Simulation summary

formula  space group  system  functional  remark  result  lab value
Hg2Zn3S4Se  Imm2  (010) surface, 4.0 Å film  LDA  -  ionization potential 5.3 eV  -
InAlB₆N₄P₄  Pm  -  r2SCAN+D3(BJ)  doubtful: the cell and its end members may not have kept one structure  energy of mixing from InB3N2P2 and AlB3N2P2 in the P21/m structure 15.78 meV/atom  -
NaCl-type NaBr(110) slab  -  6.3 Å thick layer  PBEsol  -  mean distance to the nearest neighbour 2.911 Å; distance between the film's outermost nuclei 4.195 Å; shortest distance between two atoms 2.860 Å  -
PtRhO₄  P3m1  P at the O position (site 2 of 4), substituted fraction x = 1/16  PBE+D3(BJ)  -  substitution energy 1.7 eV  -
α-Ti  P63/mmc  -  MEAM (force field)  -  volume 17 Å³/atom  volume = 17.66 Å³/atom (diffraction)
AlInAsSb  R3m  Se at the As position, substituted fraction x = 1/7  r2SCAN  doubtful  density of states within about 0.4 eV of the Fermi level 0.126 states/eV per atom  -
Al3GaO6  R3  -  PBE0@PBE  -  computed widest gap near the Fermi level 7.409 eV; computed gap between filled and empty levels 7.409 eV  Al3GaO6 (alloy, R-3c): band gap = 7.88 eV (film, XPS energy-loss onset)
Ga  Cmce  substitutional Si, substituted fraction x = 1/32  PBEsol  -  density of states within about 0.4 eV of the Fermi level 0.228 states/eV per atom  -
MoSeTe  P-3m1  -  LDA  -  hole mass (harmonic mean over directions) 1.195 m_e  -
Pt₂Ti₂GeSi  P-4m2  As at the Ge position, substituted fraction x = 1/4  vdW-DF  doubtful: the moment doesn't fit the electron count, so bands are partly filled on this k-mesh  net spin moment of the cell 0.689 μB; largest spin moment on one atom 0.110 μB  -
zhangpeishanite (BaFCl)  -  (100) surface plane, 10.9 Å thick layer  r2SCAN  -  ionization potential 6.3 eV  -
ordered In₀.₄Ga₀.₆As  Cm  Pb at the In position (site 1 of 2), substituted fraction x = 1/6  PBEsol  -  lattice constant a 7.202 Å; lattice constant b 4.156 Å; lattice constant c 17.05 Å; mean distance from the doped site to its 4 nearest neighbours 2.710 Å; change in volume per atom 1.460 %  -
Mg3STe2  P3m1  (11-20) surface, 8.7 Å film  HSE06@PBE  -  ionization potential 6.3 eV  -
NbTaLi₂O₆  R3  -  PW91  -  energy of mixing from LiNbO3 and LiTaO3 in the R3c structure 3.034 meV/atom  -
Te-I(10-11) slab  -  14.8 Å thick layer  revTPSS  doubtful: it includes the strain energy of another functional's geometry  surface energy 0.5 J/m2  -
InSb  -  thin film exposing the (110) face, thickness ~9 Å, As replacing the outermost Sb atoms  r2SCAN+rVV10  -  ionization potential 4.9 eV  -
chalcopyrite-type SnZnSb₂(110) slab  -  6.7 Å thick layer  r2SCAN+rVV10  -  work function 4.8 eV  -
FeB-type TiSi  Pnma  vanadium at the Ti position, doped with 25% vanadium  RPBE  -  density of states within about 0.4 eV of the Fermi level 0.532 states/eV per atom  -
Al₂YInN₄(11-20) slab  P3m1  5.1 Å thick layer  PBE0@PBE  -  electron affinity 2.8 eV  -
PtMg₂Si  P6₃/mmc  -  LDA  -  lattice constant a 4.246 Å; lattice constant c 8.393 Å  a = 4.254, c = 8.542 Å (ordered Na3As type)
Al₅Mo(10-10) slab  P6₃22  8.5 Å thick layer  PBE  -  work function 4.1 eV  -
InAs  -  thin film exposing the (110) face, ca. 9 Å thick  PBEsol  -  electron affinity 4.1 eV  -
CrCl₃  -  free-standing 2D crystal  PBE  -  largest spin moment on one atom 2.725 μB  -
VTa₂Si₆(001) slab  C222  6.5 Å thick layer  PBE  -  work function 4.1 eV  -